| Formula | Space group | Case | Theory | Remark | Result | expt. |
|---|---|---|---|---|---|---|
| InGa4AlAs6 | P3m1 | -1% uniaxial strain along [0001] | HSE06@PBE | - | computed band gap 1.0 eV | - |
| cubic perovskite CsZnF3 | - | - | SCAN | - | mean electron mass 0.42 m_e | - |
| macedonite (PbTiO3) | - | - | r²SCANh | - | computed band gap 2.8 eV | - |
| LiVI4 | - | two-dimensional (2D) nanosheet | DFT (LDA) | not the ground state | net moment 0.0 μB/atom | - |
| Na3HF2 | #12 | +1.6% [100] uniaxial strain | DFT-PBE | - | volume 13 Å³/atom | - |
| ordered Cs0.5K0.5Br0.5I0.5 | #99 | +2% biaxial (100) strain at constant perpendicular cell length | DFT-PBEsol | - | energy relative to the unstrained cell 2.161 meV/atom; mean in-plane stress, positive in tension 0.381 GPa | - |
| W2MoS6 | - | two-dimensional (2D) nanosheet | DFT-PBEsol | - | electron affinity 4.0 eV | - |
| MnPdGe | #189 | ferromagnetically ordered | DFT-PBE | - | density of states within about 0.4 eV of the Fermi level 0.434 states/eV per atom; spin polarisation near the Fermi level -43.76 %; largest spin moment on one atom 3.423 μB | - |
| MgZn5O6 | P3m1 | +1.5% uniaxial strain along [1-100] | rigid-ion Morse (force field) | - | volume 12 Å³/atom | - |
| ordered Ga0.75Al0.25N | #156 | - | HSE06@PBE | - | computed smallest direct gap 3.393 eV | Ga0.75Al0.25N (alloy, P63mc): band gap 3.95 eV (film, 106 nm, 300 K, spectroscopic ellipsometry) |
| RhCo4Ag | P-6 | +4.5% biaxial strain in the (10-10) plane | MACE-MPA-0 (machine-learned potential) | - | volume 14 Å³/atom | - |
| ordered Mg0.5Cd0.5Te | #156 | - | HSE06@PBE | - | computed band gap 2.1 eV | - |